Q: What does optB88-vdW give for Sn5Si3 (P-43m)?
A: The average volume per atom is 30.1 Å³/atom.

Task: estimate the DFT-r2SCAN result for Pb2Rh (I4/mcm, #140).
Answer: average volume per atom 22.3 Å³/atom
In the lab, it shows a volume of 21.64 Å³/atom (diffraction).